With GGA-PBE, we obtain for the neutral point defect V_P in tetragonal Re2Na2AsP [P4mm] (biaxially strained by +3% in the (001) plane, cell of 24 atoms) a mean density of states in a window of roughly ±0.4 eV centred on EF of 0.604 states/eV per atom. With GGA-PBE, we obtain for the (100) surface of Ti2W3 [C2/m] (19.3 Å film) a mean density of states in a window of roughly ±0.2 eV centred on EF of 1.094 states/eV per atom. Calculations on the (11-20) surface of trigonal Zn3CdS2Se2 [P3m1] (10.0 Å slab) with GGA-PBE yield a theoretical Eg of 1.71 eV. With LDA, we obtain for the (10-10) surface of ZnO (8.4 Å slab) an IP of 6.28 eV. Experimentally, the (10-10) surface of ZnO (P63mc) has an ionisation energy of 7.82 eV ((10-10) face). Calculations on the (100) surface of tetragonal SnO2 [I4/m] (16.2 Å slab) with r²SCAN yield an IP of 7.46 eV. When SnO2 (P42/mnm) is measured, the ionisation energy is 7.9 eV. With LDA, we obtain for orthorhombic GaAlTa3Sc3N2 [Amm2] a mean density of states in a window of roughly ±0.4 eV centred on EF of 0.540 states/eV per atom. With GGA-PBEsol, we obtain for the (100) surface of FeB-type TiSi [Pnma] (12.9 Å slab) a mean density of states in a window of roughly ±0.2 eV centred on EF of 0.537 states/eV per atom. Calculations on the (0001) surface of beta-Sn3N4 (5.2 Å slab) with GGA-PBE (remark: doubtful: it includes the strain energy of another functional's geometry) yield a γ_surf of 1.53 J m-2. With LDA, we obtain for a two-dimensional (2D) nanosheet of tetragonal CuSnO2 [P4mm] (2 layers thick) (remark: doubtful) an electron work function of 5.44 eV. With PET-OMat-S+D3(BJ) (machine-learned potential), we obtain for trigonal Al8Te2Se3S3 [P3m1] a bulk modulus of 30 GPa. With GGA-PBE, we obtain for monoclinic AlIn2ScN4 [Cm] a theoretical Eg of 1.31 eV. Calculations on Sn substituting for Bi in NiAs-type PtBi [P63/mmc] (25% Sn) with GGA-PBE yield a mean density of states in a window of roughly ±0.4 eV centred on EF of 0.457 states/eV per atom. With PBE0@PBE, we obtain for the (10-10) surface of wurtzite CdS (18.1 Å slab) an IP of 6.99 eV. In the lab, CdS (P63mc) shows an ionisation energy of 7.21 eV. With HSE06@PBE, we obtain for a sheet of BN [Fmm2] (5 layers) an IP of 6.68 eV. With GGA-PBE, we obtain for the neutral point defect V_C (site 4 of 4) in rhombohedral ZrSi5C6 [R3] (24 atoms per supercell, pure elements as reference) an E_f of 3.70 eV. Calculations on γ-CuTi with LDA yield a mean density of states in a window of roughly ±0.2 eV centred on EF of 0.626 states/eV per atom and a ⟨vF⟩ of 3.861 10⁵ m/s. With GGA-PBEsol, we obtain for the (110) surface of RuNiAl2 [P4/mmm] (4.2 Å film) a γ_surf of 2.32 J m-2. With GGA-PBE, we obtain for the (010) surface of wolframite-type MgWO4 [P2/c] (11.5 Å film) a γ_surf of 0.45 J m-2. Calculations on monoclinic GaAlO3 [C2/m] with HSE06@PBE yield a theoretical Eg of 5.30 eV. As measured, GaAlO3 (alloy, R-3c) has a band gap of 6.45 eV (film, XPS energy-loss onset). Calculations on the (100) surface of tetragonal Al4CuRu [I422] (11.9 Å slab) with GGA-PBEsol yield an electron work function of 4.18 eV. With PBE+D3(BJ), we obtain for the neutral point defect V_Ta in trigonal MoTaSSe3 [P3m1] (calculated in a cell of 24 atoms) a mean density of states in a window of roughly ±0.4 eV centred on EF of 0.246 states/eV per atom. Calculations on the point defect Nb_W in orthorhombic ordered W0.5Mo0.5N [Pmm2] (sublattice concentration 1/8) with r²SCAN yield a mean density of states in a window of roughly ±0.4 eV centred on EF of 0.512 states/eV per atom. Calculations on the neutral point defect V_Nb in monoclinic NbYO4 [P21] (24 atoms per supercell, pure elements as reference) with SevenNet-l3i5 (machine-learned potential) yield an E_f of 13.63 eV. With HSE06@PBE, we obtain for orthorhombic CaF2 [Pnma] a theoretical largest Eg near the Fermi energy of 9.610 eV and a theoretical E_LUMO − E_HOMO of 9.610 eV. When CaF2 (Fm-3m) is measured, the band gap is 12.0 eV (298 K). With PBE+D3(BJ), we obtain for monoclinic GaIn3As2Sb2 [Pm] (remark: doubtful: it includes the strain energy of another functional's geometry) an E_f of 0.01 eV atom⁻¹. Calculations on a (110) thin film of Au2La (≈8-Å-thick layer) with r²SCAN yield an electron work function of 3.34 eV. With r²SCAN, we obtain for the (001) surface of V4GaS8 [F-43m] (9.6 Å film) (remark: doubtful) an electron work function of 5.27 eV. With MS2, we obtain for a two-dimensional (2D) nanosheet of trigonal ScGe2SbS5 [P3m1] (number of layers: 1) a me* of 0.90 mₑ. With GGA-PBEsol, we obtain for Ga6N3P2As [P3m1] an E_f of -0.21 eV atom⁻¹. With GGA-PBEsol, we obtain for a (111) thin film of ZnLi (approximately 14 Å thick, with Ga on the outermost Zn sites) a mean density of states in a window of roughly ±0.2 eV centred on EF of 0.309 states/eV per atom. With PBE+D4, we obtain for the (100) surface of orthorhombic SrI2 [Pnma] (12.6 Å slab) a γ_surf of 0.17 J m-2. With GGA-PBEsol, we obtain for monoclinic PbSnSi4C3Ge3 [Cm] a theoretical Eg of 0.00 eV.